tetragonal V2Pd (space group P4/nmm) was studied in HSE, where its volume equals 13.7 Å³ per atom.

Within optB88-vdW, La2CuSi (space group Pmmm) is found to have a volume of 24.9 Å³ per atom.

Within BEEF-vdW, orthorhombic Pb3Ge5 (space group Pmm2) is found to have a volume of 31.7 Å³ per atom.

monoclinic Gd2Si2O7 (space group C2/m) was studied in r²SCAN, where its volume equals 13.5 Å³ per atom. Measurements on Gd2Si2O7 (P-1) find a volume of 12.29 Å³/atom (diffraction).

Within LAK, tetragonal In2Al2SbAs3 (space group P-4m2) is found to have a volume of 28.2 Å³ per atom.

ZrAgGa2 (space group P4/mmm) (at 3 GPa) was studied in r²SCAN+SOC, where its volume equals 17.1 Å³ per atom.

Within SOGGA, MgNiO2 (space group P4/mmm) (remark: doubtful) is found to have a volume of 8.8 Å³ per atom.

Within GGA-PBEsol, tetragonal InScAl2Sb4 (space group I-4) is found to have a volume of 31.9 Å³ per atom.

Within PET-OMat-S (machine-learned potential), tetragonal Be2TeO (space group P-4m2) is found to have a volume of 13.6 Å³ per atom.

HfNb2Si6 (space group C222) was studied in AM05, where its volume equals 14.7 Å³ per atom.

Within MACE-MPA-0 (machine-learned potential), tetragonal Na3VO8 (space group I-42m) is found to have a volume of 12.8 Å³ per atom.

Within r²SCAN, PdNi2ZnCd2 (space group I4mm) is found to have a volume of 14.4 Å³ per atom.

tetragonal W2Ni (space group I4/mcm) was studied in r²SCAN, where its volume equals 14.0 Å³ per atom.

Within PET-MAD-S 1.6 (machine-learned potential), Ge4S7Te (space group R3m) is found to have a volume of 20.6 Å³ per atom.

rhombohedral CuGeAsSe (space group R3m) was studied in HSE, where its volume equals 21.9 Å³ per atom.

Within GGA-PBEsol, orthorhombic TaNb2Au6Ga3 (space group Cmmm) is found to have a volume of 16.8 Å³ per atom.